DFT results

PET-OMAD-S (machine-learned potential) gives cubic TiTaMo2 (F-43m) (remark: without LO-TO splitting) a highest optical phonon frequency at Γ of 275 cm-1. r²SCAN predicts that trigonal Pb2MgS3 (P-3m1) has a ΔH_f of -0.96 eV atom⁻¹. r²SCAN+rVV10 predicts that rhombohedral ordered Hf0.25Zr0.75Cl2 (R3m) (remark: doubtful: it includes the strain energy of another functional's geometry) has a ΔH_f of -1.98 eV atom⁻¹. GGA-PBEsol predicts that monoclinic RbC2N2Br (C2/m) (in the unit cell of KC2N2Br) has a minimum optical phonon frequency ω_min at the Γ point (imaginary modes negative) of -44.77 cm-1. PET-OMAD-S (machine-learned potential) predicts that BaZnCu2 (C2/m) has a volume of 21.6 Å^3/atom. r²SCAN gives Y2InCu3O6 (C2/m) an ε_∞ (isotropic average) of 4.766 and a mean long-wavelength refractive index of 2.183. PET-OMAD-S (machine-learned potential) predicts that cubic BN (boron nitride) (F-43m) (+1.2% uniaxial strain parallel to [001]) has a volume of 5.9 Å^3/atom. In experiments on unstrained BN (F-43m), the volume is 5.91 Å³/atom (diffraction). HSE gives monoclinic CsI2 (C2/m) a calculated minimum direct energy gap of 2.346 eV. SCAN+rVV10 predicts that tetragonal Ta2Se (P4/nmm) (+3% biaxial strain parallel to (001)) has a volume of 19.5 Å^3/atom. In experiments on unstrained Ta2Se (P4/nmm), the volume is 18.67 Å³/atom (diffraction). Tersoff (force field) predicts that cubic BeO (beryllium oxide) (Pm-3n) (under an applied pressure of 10 GPa) has a volume of 9.2 Å^3/atom. As measured, BeO (P63mc) at ambient pressure has a volume of 6.90 Å³/atom (diffraction). PBEsol+U gives BaSrLa4Ca2O10 (I422) a calculated E_g of 2.99 eV. GGA-PBEsol gives MoSn2 (I4/mcm) a minimum optical phonon frequency ω_min at the Γ point (imaginary modes negative) of 102.9 cm-1, a phonon-limited basal-plane resistivity at room temperature of 20.30 uOhm cm, an e-ph resistivity at room temperature (I ∥ c) of 30.58 uOhm cm, a total EPC strength λ of 0.186 and an electronic mean free path at room temperature of 11.51 nm.